We ran PBE on a germanium atom occupying a silicon lattice site (Ge(Si)) in NiHfSi [I-4m2] (-0.75% biaxial strain in the (001) plane (indexed on the ordered cell), 1 in 8) and found that its lattice parameter along the a axis is 4.059 Å, its c-axis length is 5.832 Å, its average nearest-neighbor distance at the 4-coordinate dopant site is 2.526 Å and its ΔV_atom/V_atom is 0.280 %.

When an arsenic atom occupying a silicon lattice site (As(Si)) in WGeSi [I4mm] (1 out of 9) is calculated with PET-MAD-S 1.6 (machine-learned potential), the substitutional energy is 0.9 eV.

When ZnMg₃Si₄N₈ [P1] is calculated with PET-MAD-S 1.6 (machine-learned potential), the transverse elastic wave velocity in the polycrystal is 5.616 km s⁻¹ and the Debye temperature ΘD from the average sound velocity is 845.7 K.

When the (11-20) surface of ordered CdS₀.₅Te₀.₅ [P3m1] (d_slab = 4.3 Å) is calculated with PBE+D3(BJ) (remark: doubtful: it includes the strain energy of another functional's geometry), the surface energy is 0.3 J/m².

We ran PBEsol on the (010) surface of Sn₂In₂Au [Fmm2] (d_slab = 7.3 Å) and found that its density of electronic states g(E) within roughly 0.2 eV on either side of the Fermi level is 0.472 states/eV per atom.

We ran PBE on the (11-20) surface of AlGa₂PAs₂ [P3m1] (d_slab = 8.0 Å) and found that its surface energy is 0.6 J/m².

When TiHfPbSrO₆ [Pmmm] is calculated with MACE-MPA-0 (machine-learned potential), the volume is 13 A^3/atom.

When an ultrathin sheet of MoSeTe [Pnma] (3-layer stack) is calculated with PET-OMat-S+D3(BJ) (machine-learned potential), the energy of cleavage is 0.6 J/m².

When the (11-20) surface of SnPb₂Se₃ [P-3m1] (d_slab = 4.3 Å) is calculated with r2SCAN, the surface energy is 0.2 J/m².

We ran r2SCAN+rVV10 on a neutral magnesium-on-platinum antisite defect (Mg(Pt)) in PtMg₂Li [R-3m] (biaxially strained by +2% in the (111) plane, supercell of 32 atoms, pure-element chemical potentials) (remark: doubtful: it includes the strain energy of another functional's geometry) and found that its E_f is 2.6 eV.

When a neutral zinc monovacancy (V(Zn)) (site 1 of 2) in 4H-zinc sulfide [P6₃mc] (32-atom simulation cell, -1.5% equibiaxial strain parallel to (0001)) is calculated with PBEsol, the average outward breathing displacement of the defect's nearest neighbours is -0.097 Å and the largest atomic shift in the host crystal is 0.142 Å.

When Ga₃NaK [I4/mmm] is calculated with PET-MAD-S 1.6 (machine-learned potential), the E_form is -0.2 eV/atom.

We ran r2SCAN on the (100) surface of sodium zinc antimonide [P4/nmm] (d_slab = 4.4 Å) and found that its surface energy is 0.4 J/m².

When a neutral niobium-on-tungsten antisite defect (Nb(W)) in WNbSSe₃ [P3m1] (supercell size: 24 atoms, reference: pure elements) is calculated with vdW-DF2 (remark: doubtful: it includes the strain energy of another functional's geometry), the E_f is -1.0 eV.

When a neutral nickel monovacancy (V(Ni)) in Ni₂LuSi₂ [I4/mmm] (biaxially strained by -1% in the (001) plane, supercell of 25 atoms, pure-element chemical potentials) is calculated with WC (remark: doubtful: it includes the strain energy of another functional's geometry), the E_f is 1.5 eV.

We ran PET-OMat-S (machine-learned potential) on a neutral H interstitial in BN [P-6m2] (36-atom cell, B-rich) (remark: doubtful: it includes the strain energy of another functional's geometry) and found that its E_f is 1.8 eV.

When PdHfSi [Pnma] is calculated with PBE, the volume is 16 A^3/atom. In experiments on PdHfSi (Pnma), the volume is 16.05 Å³/atom (diffraction).

When the (11-20) surface of AgGaSbCl [R3m] (4.4 Å film) is calculated with LDA, the ionization potential is 5.6 eV.

We ran rev-vdW-DF2 on Ti₄C₂Te₃Se [Amm2] and found that its energy relative to the composition-weighted average of Ti₂CTe₂ and Ti₂CSe₂ in their I4/mmm forms is -2.114 meV per atom.

When the (10-10) surface of wurtzite silicon carbide (5.4 Å slab, dangling bonds saturated with H) is calculated with HSE06@PBE, the electron affinity (EA) is 1.2 eV.

We ran PET-OMAD-S (machine-learned potential) on Sn₃Rb₂CsI₉ [P-3m1] (remark: doubtful: the cell and its end members may not have kept one structure) and found that its energy relative to the composition-weighted average of CsSnI₃ and RbSnI₃ in their Pm-3m forms is -1.809 meV per atom.

We ran MACE-MPA-0+D3(BJ) (machine-learned potential) on a neutral sulfur monovacancy (V(S)) in ordered WS₀.₅Se₁.₅ [P3m1] (supercell size: 24 atoms, reference: pure elements) and found that its E_f is 3.7 eV.

We ran PBE+D3(BJ) on In2SeS [R3m] and found that its lattice parameter along the a axis is 3.957 Å and its c-axis length is 24.51 Å.

When an ultrathin sheet of ordered TaTe₀.₅S₁.₅ is calculated with PBEsol, the electron work function is 5.4 eV.